Simulation summary

## V2SrBa2O8 (R-3m)
HSE06 results
calculated smallest direct gap: 5.636 eV
hole mass (harmonic mean over directions): 2.452 m_e

## AlB4N5 (I-4m2), -0.5% biaxial strain in the (100) plane
RS-DDH results
calculated smallest direct gap: 5.704 eV

## CdGe2Br6 (C2/m)
HSE06 results
calculated smallest direct gap: 3.395 eV
hole mass (harmonic mean over directions): 1.423 m_e
median energy of the optical transitions: 6.202 eV

## Tl5Br4I (C2/m), +3% biaxial strain in the (001) plane
GW (G₀W₀@PBEsol) results
calculated smallest direct gap: 3.104 eV

## Hg3Mg4S6Se (R3m)
SCAN results
calculated smallest direct gap: 0.815 eV

## C4H10F4GeS2 (P21/c)
HSE06+D3 results
calculated smallest direct gap: 6.008 eV

## C2H6Hg2O6S2 (C2/c), pressure: 4.5 GPa
HSE06+D3(BJ) results
calculated smallest direct gap: 4.273 eV

## Zn2Cd3MgSe6 (Cm), (001) plane strained biaxially by -1.5%
sX-LDA results
calculated smallest direct gap: 1.690 eV

## LuCa3NP2 (Immm)
HSE06 results
calculated smallest direct gap: 1.470 eV

## C3H5NTe2 (P-1), pressure: 4 GPa
GW (G₀W₀@HSE06) results
calculated smallest direct gap: 2.840 eV

## ZrNa2Cs2Se4 (C222)
HSE06 results
calculated smallest direct gap: 3.606 eV

## Al2LuYO6 (P-3m1)
CAM-B3LYP results
calculated smallest direct gap: 8.994 eV

## Zn4P6N12S (I-43m), uniaxial strain ∥ [111]: -3%
GGA-PBEsol results
calculated smallest direct gap: 4.320 eV

## BC8 carbon
HSE06@PBE results
calculated smallest direct gap: 3.636 eV
observed: C (diamond, Fd-3m): smallest direct gap 7.02 eV (single crystal, 295 K, type IIb, optical)

## AsOF (P21/c)
DD-r2SCANH results
calculated smallest direct gap: 6.598 eV

## SnCs2F2Br2Cl2 (Fmmm)
HSE06 results
calculated smallest direct gap: 4.214 eV

## PtPbO4 (I41md), lattice fixed to that of SnPtO4
TM results
calculated smallest direct gap: 0.799 eV

## C6H11NO2 (Pna21), pressure: 4 GPa
M06-SX results
calculated smallest direct gap: 6.858 eV

## ZrSe2 (Pca21)
LDA results
calculated smallest direct gap: 0.705 eV
observed: ZrSe2 (P-3m1): smallest direct gap 1.61 eV

## LuYH2O2S2 (Pm), (001) plane strained biaxially by +2.4%
DSH results
calculated smallest direct gap: 4.965 eV
median energy of the optical transitions: 8.887 eV

## RhSr3C3P2N (Pm)
SCAN0 results
calculated smallest direct gap: 1.488 eV

## SbAgSe2 (R-3m)
HSE06 results
calculated smallest direct gap: 0.989 eV

## RbCsH2Cl4 (I422)
mBJ results
calculated smallest direct gap: 8.013 eV

## K4Te3Se (Pm)
HSE06 results
calculated smallest direct gap: 1.624 eV
median energy of the optical transitions: 5.399 eV

## CoPbNaH6 (F-43m)
HSE06 results
calculated smallest direct gap: 3.030 eV
hole mass (harmonic mean over directions): 0.921 m_e

## β-magnesium molybdate
vdW-DF3-opt1 results
calculated smallest direct gap: 3.901 eV
observed: optical gap 4.97 eV (the energy at which the edge's Urbach tails converge, from 100 to 500 K, by optical absorption, on a single crystal)

## CuInSi2O6 (R3), +0.5% biaxial strain in the (0001) plane
HSE06 results
calculated smallest direct gap: 2.424 eV
energy relative to the unstrained cell: 0.649 meV/atom
mean in-plane stress, positive in tension: 2.479 GPa

## HfLu2N2S2 (I4/mmm), lattice fixed to that of Ce2HfN2S2
HSE06 results
calculated smallest direct gap: 1.963 eV

## CdPb6Te7 (I4/mmm)
r²SCAN results
calculated smallest direct gap: 1.136 eV

## ZnGaAlS4 (I-4), at 1 GPa
optB88-vdW results
calculated smallest direct gap: 3.151 eV

## Ag2SrBaO8 (P1)
GW (G₀W₀@r2SCAN) results
calculated smallest direct gap: 2.255 eV

## ZrI2 (R3m)
LDA results
calculated smallest direct gap: 1.136 eV
observed: ZrI2 (α (β-MoTe2 type), P21/m): band gap 0.1 eV (approximate, electrical)